Computed values

| compound | symmetry | case | measured | method | remark | result |
|---|---|---|---|---|---|---|
| hexagonal AlC3Mo2Nb2 | P6_3/mmc | - | - | SevenNet-l3i5 (machine-learned potential) | - | elastic constant C44 115.1 GPa; Poisson's ratio (Voigt–Reuss–Hill average) 0.293 |
| monoclinic AuCu6Sn5 | Pm | - | - | r2SCAN+SOC | - | density of states N(E) averaged over approximately EF ± 0.4 eV 0.352 states/eV per atom |
| monoclinic HfPt3S2Se6 | Cm | - | - | r2SCAN+D3(BJ) | - | calculated largest energy gap near the Fermi level 0.315 eV; calculated energy separation between the highest filled and lowest empty states 0.315 eV |
| Heusler Pd2SnTi(110) surface | - | film thickness 9.0 Å | - | PET-MAD-S 1.6 (machine-learned potential) | - | surface energy γ 1.2 J m-2 |
| orthorhombic Ag2SSnTe2 | Cmc2_1 | - | - | hybrid DFT (HSE06) | - | calculated energy band gap 0.6 eV |
| tetragonal NiPtTiZn | I-4m2 | Hf-on-Ti substitution, 1 out of 8 | - | r2SCAN+SOC | - | density of states N(E) averaged over approximately EF ± 0.4 eV 0.553 states/eV per atom |
| Ba4AuPTeS | Pm | - | - | hybrid DFT (HSE06) | - | mass density 5.184 g/cc; average distance from each atom to its closest neighbor 3.261 angstrom; a 8.199 angstrom; lattice constant b 4.733 angstrom; cell parameter along the c axis 15.74 angstrom; cell angle beta (conventional cell) 100.8 ° |
| WAlN2 | P3m1 | neutral N interstitial, 32-atom cell, from the pure elements | - | r2SCAN+SOC | doubtful: it includes the strain energy of another functional's geometry | E_f 1.2 eV |
| monoclinic BiSbSeTe2 | Cm | 2D form, number of layers: 1 | - | HISS | - | CBM depth below vacuum 4.3 eV |
| orthorhombic GeHfMo(001) surface | Pnma | film thickness 8.3 Å | - | optB86b-vdW | - | density of states N(E) averaged over approximately EF ± 0.2 eV 0.612 states/eV per atom |
| tetragonal GeMoSi3W | P4mm | In-on-Si substitution (next to 1 Ge, 4 Mo, 4 Si and 1 W), doped with 16.7% indium and biaxially strained by +0.75% in the (001) plane | - | TPSS | - | density of states N(E) averaged over approximately EF ± 0.4 eV 0.271 states/eV per atom |
| tetragonal CuPdPtSn | I-4m2 | Ni-on-Pt substitution, 1 out of 8 | - | DFT (r2SCAN) | - | density of states N(E) averaged over approximately EF ± 0.4 eV 0.376 states/eV per atom |
| trigonal Bi2S2Sb4Te7 | P3m1 | neutral Te-site vacancy (site 3 of 7), 45-atom supercell, referenced to the pure elements | - | MACE-MPA-0+D3(BJ) (machine-learned potential) | - | E_f 1.3 eV |
| BaCaCdAs2 | Cmc21 | (110) surface, 8.6 Å film | - | HISS | - | calculated energy band gap 1.5 eV |
| tetragonal CaGaRh2Si | I4mm | Al-on-Ga substitution, 1 out of 5 | - | SevenNet-0 (machine-learned potential) | - | energy of substitution -0.3 eV |
| orthorhombic Fe6Ga6Y | Immm | - | Fe6Ga6Y (alloy, I4/mmm): ordered moment 1.68 μB (for Fe, 15 K, neutron powder diffraction) | DFT (LDA) | - | density of states N(E) averaged over approximately EF ± 0.4 eV 0.592 states/eV per atom; spin polarization near EF -25.83 %; highest spin magnetic moment among all atomic sites 1.997 Bohr magnetons |
| cubic Hf2MoPd(110) surface | Fm-3m | film thickness 6.9 Å | - | r2SCAN+D3(BJ)+SOC | - | density of states N(E) averaged over approximately EF ± 0.2 eV 0.839 states/eV per atom |
| orthorhombic HgP2(100) surface | Pna2_1 | film thickness 14.7 Å | - | hybrid DFT (HSE06) | - | calculated minimum direct energy gap 2.124 eV |
| rhombohedral Ir2Ni3(10-11) surface | R-3m | film thickness 9.1 Å | - | DFT (LDA) | - | net magnetization 0.3 Bohr magnetons per atom |
| hexagonal BTeZr2 | P6_3/mmc | neutral Zr-site vacancy, 32-atom supercell, referenced to the pure elements | - | DFT (LDA) | doubtful: it includes the strain energy of another functional's geometry | E_f 5.6 eV |
| Al4NPAs2 | I-42m | - | - | PET-MAD-S 1.6 (machine-learned potential) | - | incompressibility 96 GPa |
| orthorhombic CrSi2(010) surface | Fddd | film thickness 9.5 Å | bulk CrSi2 (P6222): band gap 0.35 eV | LAK | doubtful | calculated energy band gap 0.0 eV |
| triclinic Cr2MnSe4 | P-1 | - | - | DFT (LDA) | - | highest spin magnetic moment among all atomic sites 4.185 Bohr magnetons |
| tetragonal InRh5Ta4(110) surface | P4/mmm | film thickness 4.1 Å | - | r2SCAN+rVV10+SOC | - | density of states N(E) averaged over approximately EF ± 0.2 eV 0.761 states/eV per atom |
| monoclinic Al3Ru8Ti5 | P2/m | neutral Ru antisite on the Al site (site 1 of 2), 32-site supercell | - | r2SCAN+SOC | - | density of states N(E) averaged over approximately EF ± 0.4 eV 0.424 states/eV per atom |
| tetragonal FeRuTi6(100) surface | I4/mmm | film thickness 8.5 Å | - | DFT-PBEsol | - | density of states N(E) averaged over approximately EF ± 0.2 eV 1.077 states/eV per atom |
| tetragonal BaScSi(101) surface | P4/nmm | film thickness 8.0 Å | - | DFT (LDA) | doubtful: it includes the strain energy of another functional's geometry | surface energy γ 1.0 J m-2 |
| tetragonal AsCaNi2Si(100) surface | I4mm | film thickness 7.9 Å | - | r2SCAN-L | - | work function 4.1 eV |
| orthorhombic Al2GeO5(001) surface | Cmcm | film thickness 4.7 Å | - | hybrid DFT (HSE06) | - | calculated minimum direct energy gap 4.293 eV |
| tetragonal Ga2Se4Zn | P-42m | - | Ga2Se4Zn (phase not stated): band gap 2.2 eV (298 K, approximate) | hybrid DFT (HSE06) | - | calculated largest energy gap near the Fermi level 2.178 eV; calculated energy separation between the highest filled and lowest empty states 2.178 eV |
| cubic inverse perovskite Ca3OSi | - | Sn-on-Si substitution, 1 out of 7 | undoped Ca3OSi (Pnma): band gap 0.87 eV (powder, diffuse reflectance) | hybrid DFT (HSE06) | - | calculated largest energy gap near the Fermi level 0.452 eV; calculated energy separation between the highest filled and lowest empty states 0.452 eV |
| hexagonal AlLa3MgS7 | P6_3 | Sb-on-S substitution (site 3 of 3), 1 out of 14 | - | DFT-PBEsol | doubtful | M_tot per cell 0.500 Bohr magnetons; highest spin magnetic moment among all atomic sites 0.133 Bohr magnetons |